DFT results

| Compound | Symmetry | System | Theory | Remark | Result | experiment |
|---|---|---|---|---|---|---|
| Mn₆SnGeC₂ | P4/mmm | - | PW91 | - | density of states within about 0.2 eV of the Fermi energy 0.723 states/eV per atom; near-E_F spin polarization -39.76 %; max. atomic spin moment m_s 1.066 μ_B | - |
| B₂NP | P3̄m1 | under 2 GPa pressure | LDA | - | density of states within about 0.2 eV of the Fermi energy 0.096 states/eV per atom | - |
| NiPd | P3̄m1 | under uniaxial strain of -0.75% in the [11̄00] direction | PBE | - | density of states within about 0.2 eV of the Fermi energy 1.985 states/eV per atom; ⟨v_F⟩ 1.986 10⁵ m/s; near-E_F spin polarization -75.38 %; max. atomic spin moment m_s 0.815 μ_B; ΔE vs. the undeformed cell 0.352 meV atom⁻¹; σ_uniaxial (tensile > 0) -1.147 GPa | - |
| VWN2 | Pmm2 | at 2.5 GPa | PBEsol | - | density of states within about 0.2 eV of the Fermi energy 0.467 states/eV per atom; ⟨v_F⟩ 4.061 10⁵ m/s | - |
| Zr₂TiN₃ | P3̄m1 | -1.5% equibiaxial strain in (0001) | LDA | - | density of states within about 0.2 eV of the Fermi energy 0.337 states/eV per atom | - |
| Mo | - | - | PBEsol | - | density of states within about 0.2 eV of the Fermi energy 0.615 states/eV per atom; ⟨v_F⟩ 8.062 10⁵ m/s; direction-averaged Drude plasma frequency 8.842 eV; ρ × λ (directional average) 5.862 10⁻¹⁶ Ω m² | plasma energy = 7.5 eV; Mo (Im-3m): product of resistivity and mean free path = 6.2 10⁻¹⁶ Ω m² (film, 295 K, by Fuchs' model, Fuchs-Sondheimer fit of resistivity against thickness) |
| W₄Mn | R3̄m | under 4.5 GPa pressure | r2SCAN | - | density of states within about 0.2 eV of the Fermi energy 0.971 states/eV per atom | - |
| FeCo3 | P4/mmm | +2% biaxial strain in the (001) plane | rev-vdW-DF2 | - | density of states within about 0.2 eV of the Fermi energy 1.136 states/eV per atom; ⟨v_F⟩ 3.090 10⁵ m/s; near-E_F spin polarization -59.64 %; max. atomic spin moment m_s 2.436 μ_B | - |
| Sr2CoWO6 | Fm-3m | - | PBE | - | density of states within about 0.2 eV of the Fermi energy 0.436 states/eV per atom; near-E_F spin polarization -97.90 %; max. atomic spin moment m_s 2.621 μ_B | Sr2CoWO6 (P21/c): ordered moment = 2.35 μB (powder, for Co, 4 K, neutron diffraction) |
| CoAl4 | C2/m | at 10 GPa | PBEsol | - | density of states within about 0.2 eV of the Fermi energy 0.395 states/eV per atom | - |
| MnFe₂Ni₃ | C2/m | under uniaxial strain of -2% in the [100] direction | PBEsol | - | density of states within about 0.2 eV of the Fermi energy 1.398 states/eV per atom; near-E_F spin polarization 2.02 %; max. atomic spin moment m_s 2.091 μ_B; ΔE vs. the undeformed cell 2.660 meV atom⁻¹; σ_uniaxial (tensile > 0) -3.824 GPa | - |
| Re₂S₃Se | P3m1 | lattice fixed to that of W₂S₃Se | PBE | - | density of states within about 0.2 eV of the Fermi energy 0.784 states/eV per atom; near-E_F spin polarization 15.06 %; max. atomic spin moment m_s 0.287 μ_B | - |
| Ba₂PtAuAs₂ | P6̄m2 | biaxially strained by +1.5% in the (112̄0) plane, cell otherwise fixed | PBEsol | - | density of states within about 0.2 eV of the Fermi energy 0.362 states/eV per atom | - |
| Pd₂Pt₂SeSTe₂ | P3m1 | - | PBEsol | - | density of states within about 0.2 eV of the Fermi energy 0.513 states/eV per atom | - |
| YPd2Sb2 | P4/nmm | - | PBE | - | density of states within about 0.2 eV of the Fermi energy 0.509 states/eV per atom | - |
| GeP₂Te₄ | I4̄m2 | under 4 GPa pressure | LDA | doubtful | density of states within about 0.2 eV of the Fermi energy 0.526 states/eV per atom | - |
| MgHgB₄C₄ | P2/m | lattice fixed to that of MgCdB₄C₄ | PBEsol | doubtful | density of states within about 0.2 eV of the Fermi energy 0.084 states/eV per atom | - |
| TiMg | P6̄m2 | - | r2SCAN+rVV10 | - | density of states within about 0.2 eV of the Fermi energy 1.052 states/eV per atom; ⟨v_F⟩ 2.723 10⁵ m/s | - |
| CuSb₂Au | Cmmm | - | LDA | - | density of states within about 0.2 eV of the Fermi energy 0.395 states/eV per atom | - |
| Fe₂Co₂Pt | R3m | - | AM05 | - | density of states within about 0.2 eV of the Fermi energy 1.176 states/eV per atom; near-E_F spin polarization -71.81 %; max. atomic spin moment m_s 2.763 μ_B | - |
| rocksalt ZnSe | - | - | PBEsol+D3(BJ) | - | density of states within about 0.2 eV of the Fermi energy 0.275 states/eV per atom; ⟨v_F⟩ 5.289 10⁵ m/s; E − E_WZ 187.4 meV atom⁻¹ | - |
| Zr₂PtNi | Amm2 | +1.5% equibiaxial strain in (001) | LDA+SOC | - | density of states within about 0.2 eV of the Fermi energy 0.715 states/eV per atom; ⟨v_F⟩ 3.070 10⁵ m/s | - |
| Ni2In3 | P-3m1 | +1.5% biaxial strain in the (11-20) plane | LDA | - | density of states within about 0.2 eV of the Fermi energy 0.321 states/eV per atom; average in-plane normal stress (+ tensile, − compressive) 2.885 GPa | - |
| Ti2GaAl | Pmmm | +1% biaxial strain in the (001) plane | PBE | - | density of states within about 0.2 eV of the Fermi energy 0.848 states/eV per atom; ΔE vs. the undeformed cell 1.805 meV atom⁻¹; average in-plane normal stress (+ tensile, − compressive) 2.160 GPa | - |